In experiments on GaAs (F-43m), the band gap is 1.42 eV (zincblende, 300 K, spectroscopic ellipsometry). We ran HSE06 hybrid DFT on zincblende GaAs (space group F-43m, no. 216) and found that its computed min. direct gap is 1.36 eV.
When SrSn3O4 (space group P-62c) is calculated with HSE06 hybrid DFT, the computed min. direct gap is 2.39 eV, the computed band gap in the presence of spin-orbit coupling is 2.39 eV, the mass per unit volume is 5.78 g/cm3 and the formation energy with respect to competing phases is 81 meV atom⁻¹.
When rhombohedral Sr6BiAl(BO3)6 (space group R-3, no. 148) is calculated with HSE06 hybrid DFT, the computed min. direct gap is 5.59 eV and the computed band gap in the presence of spin-orbit coupling is 4.48 eV.
As measured, CdCr2Se4 (Fd-3m) has an optical gap of 1.32 eV (spinel, absorption edge). We ran r2SCAN+rVV10 on spinel CdCr2Se4 and found that its computed min. direct gap is 1.04 eV.